First-principles data

formula & space group & system & theory & result & observed \\
\hline
Ga$_{4}$Mg$_{3}$Se$_{4}$S$_{5}$ & P$\bar{3}$m1 & - & r2SCAN+rVV10, averaged at 300 K & average hole effective mass 2.39 m_e & - \\
OsTcWSc & P4/nmm & - & r2SCAN meta-GGA & volumetric mass density 13.55 g/cm³; E$_{hull}$ (compound itself excluded from the hull) 32 meV atom⁻¹; atomisation energy per atom 6.89 eV atom⁻¹; electronic DOS g(E$_{F}$) 0.24 per eV per atom & - \\
Pd$_{4}$Ca$_{3}$Ge$_{4}$ & I$\bar{4}$3m & - & r2SCAN meta-GGA & ΔH$_{f}$ -0.70 eV atom⁻¹ & - \\
Sc$_{2}$Y$_{3}$Ge$_{3}$ & P6$_{3}$/mcm & - & r2SCAN meta-GGA & volumetric mass density 5.19 g/cm³; atomisation energy per atom 4.93 eV atom⁻¹; electronic DOS g(E$_{F}$) 0.481 per eV per atom & - \\
V$_{3}$PN & Cmcm & - & r2SCAN+rVV10 & solar absorption efficiency of a flat surface 36 %; −ε$_{1}$/ε$_{2}$ at 1550 nm 0.06; optical reflectance for 1550 nm light 74 %; difference in reflectivity between polarization directions at a wavelength of 1550 nm 6 points & - \\
Ti$_{2}$AlN$_{3}$ & I4/mmm & - & DFT (PBEsol) & room-temperature resistivity 17.2 uOhm cm & - \\
BiAsO4 & P4/nbm & - & HSE06 hybrid DFT & theoretical E$_{gap}$ 2.86 eV & - \\
Sc$_{2}$ON & R$\bar{3}$m & - & r2SCAN meta-GGA & r2SCAN resistivity of a square wire of width 8 nm at 300 K 23.1 uOhm cm & - \\
NbSeCl & P6$_{3}$mc & - & r2SCAN+D4 & volumetric mass density 5.40 g/cm³; E$_{hull}$ (compound itself excluded from the hull) 25 meV atom⁻¹ & - \\
Ba5Nb4O15 & P-3m1 & - & r2SCAN meta-GGA & static dielectric constant 73.1 & static permittivity 38.4 (polycrystal, microwave TE011 resonance) \\
AgCs$_{2}$Br$_{4}$ & I4/mmm & - & r2SCAN+rVV10, for the best-conducting or the mean polarisation & energy of the lowest-lying plasmon mode for the most conducting or the mean polarization 1.28 eV & - \\
cubic TaC & - & - & r2SCAN+rVV10 & volumetric mass density 14.50 g/cm³; E$_{hull}$ (compound itself excluded from the hull) -39 meV atom⁻¹; atomisation energy per atom 8.75 eV atom⁻¹; electronic DOS g(E$_{F}$) 0.30 per eV per atom & density 14.48 g/cm³ (theoretical density), cohesive energy 8.46 eV per atom (NaCl type) \\
MnNi$_{3}$O$_{4}$ & R$\bar{3}$m & - & a learned potential, Reuss's bound at 300 K, on a structure that the potential relaxed and DFT didn't & K$_{R}$ (300 K, MLIP) 192.2 GPa & - \\
BiCl & C2/m & - & r2SCAN meta-GGA & magnetic moment 0.00 Bohr magnetons per atom & - \\
AlGa$_{2}$O$_{2}$ & P$\bar{3}$m1 & - & r2SCAN+rVV10 & magnetic moment 0.00 Bohr magnetons per atom & - \\
OsMgCaH$_{6}$ & F$\bar{4}$3m & - & r2SCAN, for one domain at 0 K & absolute c-axis piezoelectric strain coefficient d$_{33}$ 0.0 pC/N & - \\
Zn$_{2}$P$_{2}$S$_{6}$ & C2/m & - & HSE06 hybrid DFT & theoretical E$_{gap}$ 3.18 eV & optical gap 3.3 eV (taking the gap as direct, at room temperature, from a Tauc plot of absorption, on a single crystal) \\
CrLi$_{2}$O$_{3}$ & C2/m & - & HSE06 hybrid DFT & cell volume per atom 8.3 Å3/atom & - \\
ZnIBr & I2$_{1}$2$_{1}$2$_{1}$ & - & r2SCAN+rVV10 & magnetic moment 0.00 Bohr magnetons per atom & - \\
MgP$_{2}$O$_{6}$ & C2 & compare: structure & RPBE against the same structure & relative energy ΔE$_{RPBE}$ with respect to the trial's reported lower-energy structure -15 meV atom⁻¹ & - \\
Ba$_{3}$AsN & P6$_{3}$/m & - & r2SCAN+rVV10 & magnetic moment 0.00 Bohr magnetons per atom & - \\
Ga$_{3}$ZrSiTe & P4/nmm & - & r2SCAN meta-GGA & theoretical E$_{gap}$ 0.00 eV & - \\
LiAlSn2As4 & Pc & - & r2SCAN meta-GGA & cell volume per atom 25.7 Å3/atom & - \\
Mg6Cd2Ga & P-62m & - & r2SCAN meta-GGA & ΔH$_{f}$ -0.12 eV atom⁻¹ & - \\